{"compound": "IrMgBa2O6", "space_group": "P-3m1", "method": "HSE06", "theoretical least direct gap [eV]": 1.88}
{"compound": "MnWO7Se", "space_group": "P-3", "method": "HSE06+D3", "theoretical least direct gap [eV]": 1.08, "density [g/cm³]": 5.61}
{"compound": "NiCuYS4", "space_group": "P-1", "method": "r²SCAN+rVV10", "theoretical least direct gap [eV]": 0.45}
{"compound": "Al2SiTe", "space_group": "I-42d", "method": "HSE06", "theoretical least direct gap [eV]": 1.58, "theoretical band gap with spin-orbit coupling [eV]": 1.45}
{"compound": "Hf2SrBaN4", "space_group": "P2_1", "method": "r2SCAN", "theoretical least direct gap [eV]": 2.21}
{"compound": "SrCa2C3O", "space_group": "Pnma", "method": "HSE06", "theoretical least direct gap [eV]": 1.61}
{"compound": "W3O8", "space_group": "P2/c", "method": "r²SCAN+U", "theoretical least direct gap [eV]": 1.58}
{"compound": "LiSi2N3", "space_group": "Pbcn", "method": "HSE06", "theoretical least direct gap [eV]": 6.66, "density [g/cm³]": 2.99, "energy above competing phases [meV/atom]": 12}
{"compound": "Zn2InPTe2", "space_group": "Imm2", "method": "HSE06", "theoretical least direct gap [eV]": 1.81}
{"compound": "Cu2O5S", "space_group": "I4_1/amd", "method": "r²SCAN+U", "theoretical least direct gap [eV]": 1.97}
{"compound": "Li2AgSiO4", "space_group": "C2/c", "method": "HSE06", "theoretical least direct gap [eV]": 2.10}
{"compound": "CaAgSF", "space_group": "P4/nmm", "method": "HSE06", "theoretical least direct gap [eV]": 2.32}
{"compound": "CuP2O6", "space_group": "C2/c", "method": "HSE06", "theoretical least direct gap [eV]": 4.61}
{"compound": "TiLuO3", "space_group": "Cc", "method": "r²SCAN+U", "theoretical least direct gap [eV]": 0.97}
{"compound": "Th3As4", "space_group": "I-43d", "system": "no spin", "experiment": "Th3As4 (I-43d): band gap = 0.39 eV (experimental value quoted from Schoenes et al.)", "method": "r²SCAN+rVV10", "theoretical least direct gap [eV]": 0.61}
{"compound": "MgSiO3", "space_group": "C2/c", "experiment": "MgSiO3 (enstatite, Pbca): band gap = 8.8 eV (300 K, normal-incidence specular reflectance)", "method": "HSE06", "theoretical least direct gap [eV]": 6.20}